1. Zr2ScN (P63/mmc): rMS-RPBEl (remark: doubtful: it includes the strain energy of another functional's geometry) formation enthalpy -0.82 eV/atom
2. Br4 Cs2 F2 Sn1 (C2/m, No. 12): SCAN+rVV10 (remark: doubtful: it includes the strain energy of another functional's geometry) formation enthalpy -2.03 eV/atom
3. Cu4 In3 Sb2 Sn3 (R3m, No. 160): MACE-MPA-0 (machine-learned potential) average volume per atom 23.1 Å³/atom
4. Cd1 Cr1 O2 (R$\bar{3}$m, No. 166): RPA@r2SCAN formation enthalpy -1.60 eV/atom
5. In1 V3 (P4/mmm, No. 123): HSE06 minimum optical phonon frequency ω$_{min}$ at the Γ point (imaginary modes negative) 148.9 1/cm
6. Ba2 O6 Sn1 Ta1 (P4/mmm, No. 123): HSE06 computed energy gap 0.00 eV
7. Al1 Ca5 Pb4 (P4/mmm, No. 123): HSE06 mean density of states in a window of roughly ±0.2 eV centred on E$_F$ 0.328 states/eV per atom
8. Co4 Fe1 Pd1 (P3m1, No. 156): EAM (force field) elastic stiffness c44 49.28 GPa, Poisson's ratio (Voigt–Reuss–Hill average) 0.356, aggregate compressional wave velocity V$_P$ 5.054 km/s, polycrystalline shear wave velocity 2.390 km/s, Debye temperature from elastic constants 350.5 K
9. Mn2O3 (Ia-3): vdW-DF-C09 formation enthalpy -1.82 eV/atom [measured: formation enthalpy -959 kJ/mol (cubic)]
10. Cd1 Cu2 S4 Sn1 (Pmm2, No. 25): HSE06 computed E$_g$^dir 0.490 eV [measured: Cd1 Cu2 S4 Sn1 (I-42m): band gap 1.41 eV]
11. Ge2 Hf1 Ta2 (P4/mbm, No. 127), +2% uniaxial strain along [110]: r2SCAN+SOC mean density of states in a window of roughly ±0.2 eV centred on E$_F$ 0.240 states/eV per atom
12. ST12 C: r²SCAN Debye temperature from elastic constants 2185 K [measured: C (diamond, Fd-3m): Debye temperature 1840 K (measured at about half the Debye temperature)]
13. Cl1 Cs1 F6 (R$\bar{3}$, No. 148): mBJ computed E$_g$^dir 4.019 eV
14. Ba1 O6 Sr1 Zr2 (Pmm2, No. 25), on the lattice of BaSrTi2O6: HSEsol computed energy gap 5.10 eV
15. Ni1 Pt2 Ta1 (I$\bar{4}$m2, No. 119): EAM (force field) (remark: without LO-TO splitting) ω$_{max}$(Γ) 203 1/cm
16. Mn3 Sn1 (Pm$\bar{3}$n, No. 223): HSE06 (remark: not the ground state) average volume per atom 18.5 Å³/atom [measured: Mn3 Sn1 (P63/mmc): volume 15.77 Å³/atom (diffraction)]